DFT results

Mo2Ta2CN3 (P3m1) by MACE-MPA-0 (machine-learned potential) → mean atomic volume 11 Å3/atom
triclinic ordered Ge₀.₅Sn₀.₅Si₂N₄ (P1) by HSE06@PBE → calculated Eg^dir 4.436 eV
TiNbB2 (P4/mmm), on the lattice of TiNbC2 by PBE → electronic DOS in a window of about ±0.2 eV centered on the Fermi energy 0.319 states/eV per atom, average vF 7.178 10⁵ m/s, GH 155.2 GPa, VRH-averaged elastic modulus E 397.5 GPa, elastic modulus C11 493.4 GPa, elastic modulus C12 292.5 GPa
monoclinic ordered W₀.₅Mo₀.₅S₂ (Pm), -0.5% biaxial strain parallel to (001) by LDA → directionally averaged hole effective mass (harmonic mean) 0.667 m₀
hexagonal VNbTa₄N₆ (P6̄), P = 2.5 GPa by r²SCAN → calculated Eg 0.0 eV
orthorhombic MnAs (Pnma), (001) plane strained biaxially by -1.5%, remaining dimensions unchanged by PBEsol (remark: doubtful) → energy difference ΔE with respect to the unstrained lattice 6.948 meV per atom
CdZnIn4O8 (F-43m), at 20 GPa by mBJ → calculated Eg 3.6 eV
chalcostibite CuSbS2 (Pnma) by HSE06 → calculated Eg^dir 1.708 eV; vs lab value: smallest direct gap = 1.6 eV (300 K, optical absorption)
HfZrO4 (R-3m), on the lattice of HfTiO4 by TPSS → directionally averaged hole effective mass (harmonic mean) 0.691 m₀
trigonal In₆N₅P (P3m1), +1.6% biaxial strain parallel to (0001) by r²SCAN → out-of-plane strain ε⊥ for the (0001) orientation -1.227 %
SnSe₂, atomically thin sheet, fixed SnS₂ cell by HSEsol → calculated Eg^dir 1.806 eV
orthorhombic perovskite TiBaO₃, P = 6 GPa by PBEsol → mean atomic volume 12 Å3/atom; vs lab value: TiBaO3 (Amm2) at ambient pressure: volume = 12.87 Å³/atom (diffraction)
NbBi2O6 (Pbca), at 10 GPa by LDA → electronic DOS in a window of about ±0.4 eV centered on the Fermi energy 0.381 states/eV per atom
trigonal ordered InTe₀.₁₂₅S₀.₃₇₅Se₀.₅ (P3m1) by PBE+D3(BJ) → formation enthalpy -0.5 eV atom⁻¹
Ga2TeSe (Fmmm) by r2SCAN0 (remark: doubtful: the step to a band edge, which was taken from another method's bands, may not hold here) → calculated Eg 1.3 eV; vs lab value: GaTe0.5Se0.5 (alloy, monoclinic, C2/m): band gap = 1.8 eV (nanostructure, photoluminescence)
orthorhombic NiCo₂Rh (Pmm2), uniaxially strained by -1.2% along [010] by PBE → net magnetization 1.2 μ_B/atom
monoclinic PbSn₄GeS₆ (C2/m) by PET-OMAD-S (machine-learned potential) → formation enthalpy -0.4 eV atom⁻¹
orthorhombic PdCoGeSi (Pmn2₁) by PBE → formation enthalpy -0.3 eV atom⁻¹
tetragonal HgLi₆O₄ (P4₂/nmc) by PBE → density 4.455 g/cm³, mean nearest-neighbour (NN) spacing 1.966 Å, cell length a 6.884 Å, c 4.818 Å, average distance from the Hg site to its 4 nearest neighbors 2.280 Å
tetragonal Zn₂CdO₃ (I4̄m2) by PBEsol (remark: without LO-TO splitting) → highest-frequency Γ mode without LO–TO splitting 511 cm⁻¹
tetragonal MnNi (P4/mmm), fixed NiPt cell by r²SCAN → electronic DOS in a window of about ±0.2 eV centered on the Fermi energy 0.442 states/eV per atom, average vF 5.848 10⁵ m/s, spin polarization ratio near the Fermi energy -27.73 %, maximum atom-resolved spin moment 3.687 Bohr magnetons
trigonal Al₅InN₃As₃ (P3m1) by PET-OMAD-S (machine-learned potential) (remark: without LO-TO splitting) → highest-frequency Γ mode without LO–TO splitting 673 cm⁻¹
SbVTe₄, atomically thin sheet, +3% in-plane uniaxial strain perpendicular to the shortest lattice vector, other dimensions fixed by PBE → net magnetization 0.2 μ_B/atom
monoclinic Ga₄InAlP₄As₂ (Cm), +2% biaxial strain parallel to (100) by PBE+D4 → conduction-band effective mass 0.08 m₀